Calculated properties

Ru4RhAl5 (P4/m) by SG4 => ΔEf -0.73 eV per atom
Cs6OTe2 (Fm-3m) by N12 => ΔEf -0.91 eV per atom
Mg2Hg2SSe3 (P3m1, no. 156) by PET-OMat-S+D3(BJ) (machine-learned potential) => ΔEf -0.71 eV per atom
VNb4N5 (P-6m2, no. 187) by WC => ΔEf -1.55 eV per atom
L12 ZrAl3 (Pm-3m) by r2SCAN-L => ΔEf -0.49 eV per atom; vs experiment: ZrAl3 (D023 tetragonal (tI16), I4/mmm): formation enthalpy = -206.4 kJ/mol (298 K, solution calorimetry in liquid Al)
Mg8SeSTe6 (Pm, no. 6) by TPSS => ΔEf -1.04 eV per atom
Cu3Au-type TiIr3 by GGA-PBEsol => ΔEf -0.73 eV per atom
Ti3Ru4Al (R-3m) by PET-MAD-S 1.6 (machine-learned potential) => ΔEf -0.89 eV per atom
Be4CdS5 (I-4m2) by r²SCAN => ΔEf -1.08 eV per atom
BeHg7SSe7 (P3m1, no. 156) by PET-MAD-S 1.6+D3(BJ) (machine-learned potential) => ΔEf -0.28 eV per atom
PdPt2Al3 (P4/mmm, no. 123) by WC => ΔEf -0.91 eV per atom
In3Ga2AsP4 (R3m, no. 160) by WC (remark: doubtful: it includes the strain energy of another functional's geometry) => ΔEf -0.23 eV per atom
Be2Ge2P3Sb (C2, no. 5) by SCAN+rVV10 => ΔEf -0.20 eV per atom
TiPdGe (Pnma) by SOGGA => ΔEf -0.82 eV per atom
Ba2ZrGeO6 (P4/mmm, no. 123) by r²SCAN => ΔEf -3.02 eV per atom
Sr2AgAuBi2 (Cm) by GGA-PBEsol => ΔEf -0.68 eV per atom